Experiment gives CsSc(SeO3)2 (Pnma) a = 17.48, b = 5.604, c = 6.992 Å (298 K, diffraction, on the paper's own axes). Within LAK, orthorhombic CsSc(SeO3)2 (space group Pnma) is found to have a lattice constant a of 17.614 Å, a lattice constant b of 5.655 Å and a lattice constant c of 7.030 Å. In the lab, Ba3Zr2S7 (P42/mnm) shows a = 7.071, c = 25.418 Å (n=2 Ruddlesden-Popper, tetragonal, single crystal, 100 K, single-crystal X-ray diffraction). Within optB86b-vdW, Ruddlesden-Popper Ba3Zr2S7 (space group P42/mnm) is found to have a lattice constant a of 7.088 Å and a lattice constant c of 25.247 Å. Measurements on RuGa (Pm-3m) find a = 3.01 Å (CsCl type). Within BEEF-vdW, B2 RuGa (space group Pm-3m) is found to have a lattice constant a of 3.041 Å. orthorhombic Al2SiO4(OH)2 (space group Pnma) was studied in r2SCAN+rVV10, where its lattice constant a equals 8.943 Å, its lattice constant b equals 8.502 Å and its lattice constant c equals 4.656 Å. In experiments on SrTa2O6 (Pnma), a = 11.013, b = 7.632, c = 5.621 Å (diffraction, on the paper's own axes). Within r2SCAN, alpha-strontium metatantalate is found to have a lattice constant a of 11.045 Å and a lattice constant b of 7.640 Å. Measurements on ScPt3 (Pm-3m) find a = 3.954 Å (diffraction). Within PBE+D3, L12 ScPt3 is found to have a lattice constant a of 3.958 Å. Experiment gives Fe3Al (Fm-3m) a = 5.793 Å (D03, XRD). Fe3Al (space group Fm-3m) was studied in r2SCANh, where its lattice constant a equals 5.832 Å. When TlBiS2 (R-3m) is measured, a = 4.15 Å (rhombohedral). rhombohedral thallium bismuth sulfide (space group R-3m) was studied in r2SCAN+D4, where its lattice constant a equals 4.108 Å and its lattice constant c equals 22.288 Å. Measurements on ScAg (Pm-3m) find a = 3.412 Å (experimental lattice constant quoted from earlier work). CsCl-type ScAg was studied in PBE+D3, where its lattice constant a equals 3.383 Å. Experimentally, Cs2AgSbCl6 (Fm-3m) has a = 10.713 Å (powder X-ray diffraction). Within revPBE+D3, Cs2AgSbCl6 double perovskite (space group Fm-3m) is found to have a lattice constant a of 10.762 Å. KBaB5O9 (space group P21/c) was studied in BLYP, where its lattice constant a equals 6.804 Å, its lattice constant b equals 14.853 Å, its lattice constant c equals 8.784 Å and its cell angle β equals 104.45 degrees. In experiments on Cs2ZnGe3Se8 (P212121), a = 7.576, b = 12.619, c = 17.654 Å (293 K, diffraction, on the paper's own axes). orthorhombic Cs2ZnGe3Se8 (space group P212121) was studied in PBE0, where its lattice constant a equals 7.660 Å, its lattice constant b equals 13.687 Å and its lattice constant c equals 17.793 Å. Within PBE, orthorhombic BaLa2In2Se7 (space group Pbam) is found to have a lattice constant a of 12.274 Å, a lattice constant b of 13.087 Å and a lattice constant c of 4.238 Å. orthorhombic Ba3ThSe7 (space group Imm2) was studied in r2SCAN+D4, where its lattice constant a equals 5.836 Å, its lattice constant b equals 12.515 Å and its lattice constant c equals 9.563 Å. Measurements on Y2O3 (Ia-3) find a = 10.607 Å (bixbyite). Within revPBE+D3, cubic yttrium oxide (space group Ia-3) is found to have a lattice constant a of 10.601 Å. Measurements on GdVO4 (I41/amd) find a = 7.213, c = 6.348 Å. tetragonal gadolinium vanadate (space group I41/amd) was studied in rVV10, where its lattice constant a equals 7.261 Å and its lattice constant c equals 6.412 Å.